First-principles data

Within r²SCAN+rVV10, Pt3Sb4Se2 (P31m) is found to have a magnetic moment per atom of 0.00 μB per atom.
Within the study of doping limits (r²SCAN, against HSE06's band edges), ZnGa2GeN4 (I-42m) is found to have an n-type Fermi-level limit below EC of 0.28 eV, a p-type pinning energy relative to the VBM of 1.76 eV and a larger of the n-type and p-type doping limits of 1.76 eV.
Within DFT (r2SCAN), Zn2Ta2O7 (021) (C2/m) (remark: perhaps lowered by a distortion) is found to have a specific surface energy of 0.66 J m⁻².
As measured, NaCHN4·H2O (Pmma) has a volume of 10.64 Å³/atom (diffraction). Within r²SCAN+rVV10, NaCHN4·H2O (Pmma) is found to have a cell volume per atom of 10.0 A^3/atom.
Cs12CaHg11Sb12Se36 (Cm) was studied in hybrid DFT (HSE06), where its magnetic moment per atom equals 0.00 μB per atom.
Within DFT (r2SCAN), CaBi2Ta2O9 (Cmc21) is found to have a mass per unit volume of 8.55 g/cm³, an E_hull (compound itself excluded from the hull) of -25 meV atom⁻¹ and a cohesive energy (E_coh) of 6.04 eV atom⁻¹.
Ba3O (001) (Cmme) was studied in DFT-LDA, where its specific surface energy equals 0.24 J m⁻².
Ca7MnV8O16 (10-1) (C2) was studied in DFT (r2SCAN), where its E_vac − E_VBM equals 2.20 eV.
Ge-site As in Sn3GeO5 (P2_1) was studied in the study of a defect (r²SCAN, against HSE06's band edges), where its E_f(defect) at EF = (EV + EC)/2 for the most favorable chemical potentials equals 1.56 eV.
When NbSe2 (P63/mmc) is measured, the work function is 5.9 eV. Within r²SCAN+rVV10, 2H-niobium(IV) selenide (0001) is found to have a work function φ of 5.64 eV.
In the lab, PdAl (Pm-3m) shows a density of 7.812 g/cm³ (cubic, phase stable above 1128 K, X-ray). Within DFT (r2SCAN), B2 PdAl (Pm-3m) is found to have a mass per unit volume of 7.80 g/cm³, a cohesive energy (E_coh) of 4.74 eV atom⁻¹ and a total density of states (TDOS) at EF of 0.297 per eV per atom.
Zn16Hf15VO48 (P1) was studied in DFT (r2SCAN), where its cell volume per atom equals 11.6 A^3/atom.